Computed values

formula  space group  system  functional  remark  calculated smallest direct gap [eV]  expt.
In2CS  P3m1  (11-20) surface, 7.6 Å film  DFT-HSE06  -  1.235  -
zinc-blende AlN  -  -  DFT-HSE06  -  5.444  AlN (F-43m): smallest direct gap = 5.93 eV (film, spectroscopic ellipsometry)
In2AlNP2  P3m1  (11-20) surface, 3.8 Å film  DFT-HSE06  -  2.840  -
Al2GaPAs2  Imm2, orthorhombic  -  HSE06@PBE  -  2.308  -
Mg2PCl  P-6m2, hexagonal  (11-20) surface plane, 11.2 Å film  HSE06@PBE  -  2.470  -
ordered Cs0.5Rb0.5Cl  P4/mmm, tetragonal  -  PBE+D3(BJ)  -  4.914  -
ordered Sc0.75In0.25N  R-3m, rhombohedral  -  PBE0  -  3.555  -
β-Sn3N4  P6_3/m, hexagonal  (0001) surface plane, 3.5 Å film  vdW-DF  -  1.309  bulk Sn3N4 (γ, spinel, Fd-3m): band gap = 1.6 eV (direct, approximate)
α-MoTe2  -  two-dimensional structure, 3 layers  HSE06@PBE  -  1.507  MoTe2 (P63/mmc): smallest direct gap = 1.06 eV (roughly, as the A exciton's energy, at an unstated temperature, by spectroscopic ellipsometry, on exfoliated multilayer flakes)
wurtzite CdTe  P6_3mc, hexagonal  -  HSE06@PBE  -  1.277  CdTe (P63mc): band gap = 1.47 eV (film, UV-Vis absorption)
ZrHf2S2Se4  Cm, monoclinic  two-dimensional structure, 1 layer  PBE+D3(BJ)  -  0.691  -
AlGaO3  R3c, rhombohedral  (11-20) surface plane, 4.9 Å film  PBE+D3(BJ)  -  2.084  AlGaO3 (alloy, R-3c): band gap = 6.45 eV (film, XPS energy-loss onset)
PdSeO3  P21/m  sheet, 1 layer  DFT (LDA)  -  1.235  -
ordered Cd0.4Zn0.6S0.6Te0.4  R3m, rhombohedral  (11-20) surface plane, 8.4 Å film  DFT-PBE  -  1.495  -
B2NP  R3m, rhombohedral  (11-20) surface plane, 10.2 Å film  HSEsol  doubtful: the step to a band edge, which was taken from another method's bands, may not hold here  1.548  -